Ba2Mn3As2O2 [I4/mmm] by r²SCAN → crystallographic density D_x 5.83 g/cm^3, ΔE vs. competing phases -10 meV atom⁻¹, E_coh per atom 4.44 eV atom⁻¹, DOS at the Fermi level 0.21 per eV per atom
Na₂CoF₄ [Pbam] by r2SCAN+U → volume 12.0 Å^3/atom
Li₂AgPS₄ [I-42m] by r²SCAN → volume 19.9 Å^3/atom
Ra2PbO4 [Pnma] by r²SCAN → ΔE_f -2.01 eV atom⁻¹
Na₃CrF₆ [R3] by r2SCAN+U (remark: the magnetic order is undecided) → total magnetic moment per atom 0.30 μ_B/atom
NiCoS4 [P2/m] by r²SCAN → volume 15.0 Å^3/atom
Ruddlesden–Popper Li₂SrTa₂O₇ [I4/mmm] by r²SCAN → volume 11.8 Å^3/atom [experiment: volume = 11.83 Å³/atom (diffraction)]
SrZnBiH [P3m1] by r²SCAN → total magnetic moment per atom 0.00 μ_B/atom
BeNiAlN₂ [R3m] by GGA-PBE → ΔE_f -0.65 eV atom⁻¹
α-GeS by HSE → calculated band gap 0.95 eV [experiment: band gap = 1.65 eV]
FeSbO4 [P2/c] by r2SCAN+U → crystallographic density D_x 6.12 g/cm^3, ΔE vs. competing phases 13 meV atom⁻¹ [experiment: FeSbO4 (rutile, P42/mnm): density = 6 g/cm³ (powder)]
Na₂Bi₂Al₃F₁₇ [P-1], nonmagnetic calculation by r2SCAN+rVV10 → calculated smallest direct gap 4.83 eV